First-principles data

When electrons in Hf2ZrGeO8 (I-42m) is calculated with HSE06+SOC, the (PF/τ)_max (300 K) is 14 ×10¹⁰ W/(m K² s), the (PF/τ)_max (600 K) is 17 ×10¹⁰ W/(m K² s) and the (PF/τ)_max (900 K) is 17 ×10¹⁰ W/(m K² s). In the lab, Cd0.25Zn0.75O (alloy, P63mc) shows a band gap of 2.46 eV (film, near-band-edge luminescence). When ordered Cd0.25Zn0.75O (Pmn21, no. 31) is calculated with r²SCAN, the computed direct gap E_g^dir is 0.79 eV. We ran r2SCAN+U on Ga1 Mn1 Mo1 O6 (P42nm, no. 102) (temp. 300 K) and found that its lattice thermal conductivity (κ_l) along [100] is 16 W m⁻¹ K⁻¹, its κ_ph ∥ b is 16 W m⁻¹ K⁻¹ and its κ_lat (c axis) is 18 W m⁻¹ K⁻¹. When holes in the valence band of scheelite-type SmVO4 is calculated with r2SCAN+SOC, the thermopower at 900 K for a doping level of 1e+18 cm⁻³ is 857 μV/K, the thermopower at 900 K for a doping level of 1e+19 cm⁻³ is 659 μV/K, the thermopower at 900 K for a doping level of 1e+20 cm⁻³ is 461 μV/K and the thermopower at 900 K for a doping level of 1e+21 cm⁻³ is 263 μV/K. We ran HSE06+SOC on holes in the valence band of ottemannite Sn2S3 and found that its thermopower at 900 K for a doping level of 1e+18 cm⁻³ is 628 μV/K, its thermopower at 900 K for a doping level of 1e+19 cm⁻³ is 462 μV/K, its thermopower at 900 K for a doping level of 1e+20 cm⁻³ is 265 μV/K and its thermopower at 900 K for a doping level of 1e+21 cm⁻³ is 81 μV/K. When In2 S1 Se3 Zn1 (P1, no. 1) is calculated with r2SCAN+rVV10 and r2SCAN (remark: signs depend on the cell's orientation), the piezoelectric stress constant (e21) is 0.01 C m⁻², the piezoelectric stress constant (e22) is 0.02 C m⁻², the piezoelectric stress constant (e23) is 0.01 C m⁻², the piezoelectric stress constant (e24) is -0.08 C m⁻², the piezoelectric stress constant (e25) is 0.20 C m⁻² and the piezoelectric stress constant (e26) is 0.00 C m⁻². We ran r²SCAN on Bi2 O1 S2 (Cmc21, no. 36) and found that its minimum Bi–O interatomic distance is 2.20 Å and its minimum Bi–S interatomic distance is 2.71 Å. When electron carriers in Ca1 Ge1 Sr1 (Pnma, no. 62) is calculated with r2SCAN+SOC (remark: The undoped crystal's own electrons and holes change the coefficient by 10 μV/K or more up to 10¹⁸ per cm³ at 900 K, and the second set's often at heavier doping and lower temperature too. Those values hang on the gap, and on giving electrons and holes the same relaxation time. r2SCAN usually makes a gap too narrow. HSE06 gives these bands a gap of 0.86 eV), the peak thermoelectric power factor per relaxation time at 300 K for a thermopower magnitude of 100 μV/K or more is 3.2 ×10¹⁰ W/(m K² s) and the peak thermoelectric power factor per relaxation time at 600 K for a thermopower magnitude of 100 μV/K or more is 11 ×10¹⁰ W/(m K² s). We ran r2SCAN+rVV10 on ordered W0.75Mo0.25Se2 (P-6m2, no. 187) (remark: without LO-TO splitting) and found that its highest phonon wavenumber at q = 0 (without LO–TO splitting) is 355 cm^-1. When ordered CdTe0.2S0.8 (I-4m2, no. 119) is calculated with r²SCAN, the powder d_eff is 16.2 pm/V, the largest second-harmonic generation d coefficient for all-parallel polarisations is 22.1 pm/V and the nonlinear optical Miller delta δ_M is 0.128 pm/V. When electron carriers in C2 Ca1 O6 Sr1 (Pmc21, no. 26) is calculated with r2SCAN+SOC, the peak thermoelectric power factor per relaxation time at 300 K for a thermopower magnitude of 100 μV/K or more is 5.0 ×10¹⁰ W/(m K² s). We ran r²SCAN on Ge1 La1 O5 Sc1 (C2/c, no. 15) and found that its ε_∞ is 3.86, its lattice contribution to the permittivity ε_latt is 17.5, its n is 1.96, its Δn is 0.103, its reflectance R (hν < E_g) is 0.106 and its α_el is 12.6 Å³ per formula unit.